Calculated properties

When zinc-blende ZnO is calculated with PBE0, the computed minimum direct energy gap is 2.997 eV. Experimentally, ZnO (F-43m) has a band gap of 3.27 eV (zinc blende).

When Ga2TeS in R-3m (-0.5% biaxial strain in the (10-10) plane) is calculated with PET-OMat-S (machine-learned potential), the strain energy per atom is -0.016 meV atom⁻¹ and the average in-plane normal stress (+ tensile, − compressive) is 0.093 GPa.

When InSi2NbO8 in I-4m2 is calculated with vdW-DF-C09, the harmonic average of the effective mass of holes over crystal directions is 2.312 m_0.

When TiPBr in P3m1 is calculated with PBE+D3(BJ), the computed minimum direct energy gap is 1.195 eV.

We ran DFT (PBE) on HfZrGe2O8 in I-4m2 and found that its harmonic average of the effective mass of holes over crystal directions is 2.401 m_0.

When alpha-Si3N4 in P31c (+5.4% shear strain between [0001] and [1-100]) is calculated with PBE0@PBE, the computed bandgap is 6.6 eV. As measured, unstrained Si3N4 (P31c) has an optical gap of 5.6 eV (powder, diffuse reflectance edge).

When Mo2Co3Pt3 in Pmmm is calculated with r2SCAN meta-GGA, the N(E_F) is 0.986 states/eV per atom, the near-E_F spin polarization is 42.80 % and the maximum local spin moment is 1.485 Bohr magnetons.

We ran DFT (PBE) on Li2TaNbS6 in R3 ((0001) in-plane biaxial strain of -2%) and found that its lattice parameter a is 6.193 angstrom, its cell parameter along the c axis is 17.18 angstrom, its theoretical density is 4.191 g cm⁻³, its mean distance to the closest neighbouring atom is 2.360 angstrom, its shortest center-to-vertex distance in the Nb coordination polyhedron is 2.324 angstrom and its largest Nb–ligand distance in the first coordination shell is 2.622 angstrom.